InAlN₂ (space group Pna2₁)
functional: GGA-PBE
volume: 13.0 Å³/atom

ScTaO4 (space group P-4m2)
functional: PET-OMAD-S+D3(BJ) (machine-learned potential)
volume: 10.2 Å³/atom

Pb₆HgZnSe₈ (space group P2/m), (001) plane strained biaxially by -1.2%
functional: GGA-PBE
volume: 29.0 Å³/atom

half-Heusler TaFeSb
functional: GGA-PBE
volume: 17.6 Å³/atom

PdAu₇ (space group Fm3̄m)
functional: EAM (force field)
volume: 16.7 Å³/atom

Rb2S (space group Pnma)
functional: PET-OMAD-S (machine-learned potential)
volume: 34.1 Å³/atom
experiment: Rb2S (Fm-3m): volume 37.31 Å³/atom (diffraction)

AlB3N3P (space group P3m1)
functional: PET-OMAD-S+D3(BJ) (machine-learned potential)
remark: doubtful: it relaxed to a cell whose proportions differ from the given one's by over 8%
volume: 9.5 Å³/atom

NaAgO (space group P4/mmm)
functional: SevenNet-l3i5 (machine-learned potential)
volume: 16.0 Å³/atom
experiment: NaAgO (I-4m2): volume 17.37 Å³/atom (diffraction)

HfTiMoN₃ (space group P3m1)
functional: PET-OMat-S (machine-learned potential)
volume: 10.5 Å³/atom

Zn₂HfSnO₆ (space group R3), (101̄0) plane strained biaxially by +0.8%
functional: GGA-PBE
volume: 12.0 Å³/atom

SrPbGe₂O₆ (space group P4/mmm), uniaxial strain ε = +1.5% along [001]
functional: GGA-PBEsol
volume: 11.2 Å³/atom

CoPd (space group R3̄m), external pressure of 3 GPa
functional: EAM (force field)
volume: 13.0 Å³/atom

Al₄ZrC₄ (space group P3̄m1), external pressure of 12 GPa
functional: r²SCAN
volume: 11.1 Å³/atom

NaBa₂Ta₃O₁₀ (space group P4/mmm)
functional: SevenNet-l3i5+D3(BJ) (machine-learned potential)
volume: 15.4 Å³/atom

ZrTaCN (space group R3m), (0001) plane strained biaxially by +4.5%
functional: GGA-PBE
volume: 12.4 Å³/atom

WMo₅Cr₂N₈ (space group Cm)
functional: MACE-MPA-0 (machine-learned potential)
remark: doubtful
volume: 9.6 Å³/atom

vanadia (V₂O₅) (space group Pbam), external pressure of 10 GPa
functional: PET-MAD-S 1.6 (machine-learned potential)
volume: 10.4 Å³/atom
experiment: V2O5 (Pmmn) at ambient pressure: volume 12.91 Å³/atom (diffraction)

zinc-blende SiSn, uniaxial strain ε = +2% along [111]
functional: GGA-PBE
volume: 28.3 Å³/atom

Al3InB2N6 (space group P1)
functional: GGA-PBEsol
volume: 9.3 Å³/atom

aluminium hydride (AlH₃) (space group R3̄c)
functional: PET-OMAD-S (machine-learned potential)
volume: 8.0 Å³/atom
experiment: AlH3 (Pnnm): volume 9.52 Å³/atom (293 K, diffraction)

Co3Ni (space group P63/mmc)
functional: EAM (force field)
volume: 11.4 Å³/atom

L12 YPt₃
functional: r2SCAN+rVV10
volume: 17.1 Å³/atom
experiment: volume 16.93 Å³/atom (diffraction)

SnZnO₂ (space group P4mm)
functional: LDA
volume: 16.1 Å³/atom

PbSiGe₂ (space group R3m)
functional: SevenNet-0 (machine-learned potential)
remark: doubtful: it relaxed to a cell whose proportions differ from the given one's by over 8%
volume: 27.7 Å³/atom

Pb₄SSe₂Te (space group Pmm2), external pressure of 1.5 GPa
functional: GFN1-xTB (tight binding)
volume: 26.6 Å³/atom

tantalum(V) oxide (Ta₂O₅) (space group C2/m)
functional: r2SCAN+SOC
volume: 17.5 Å³/atom
experiment: Ta2O5 (Pmmm): volume 12.73 Å³/atom (diffraction)

chromium ditelluride (CrTe₂) (space group Pa3̄)
functional: rev-vdW-DF2
volume: 23.7 Å³/atom

Sn2BiTaO6 (space group Amm2)
functional: r2SCAN+rVV10
volume: 16.0 Å³/atom

Fe₅B₂Si (space group I4/mcm), uniaxial strain ε = -0.75% along [001]
functional: PET-OMat-S (machine-learned potential)
volume: 9.7 Å³/atom

PdNiGeSi (space group Pmc2₁), uniaxial strain ε = -2.4% along [100]
functional: PET-OMat-S (machine-learned potential)
volume: 14.3 Å³/atom

rock-salt NbC (space group Fm-3m), at 10 GPa
functional: WC
volume: 10.7 Å³/atom
experiment: NbC (Fm-3m) at ambient pressure: volume 11.16 Å³/atom (diffraction)

LiV₂O₄ (space group P2₁/m)
functional: SevenNet-l3i5 (machine-learned potential)
volume: 11.9 Å³/atom
experiment: LiV2O4 (Fd-3m): volume 10.00 Å³/atom (295 K, diffraction)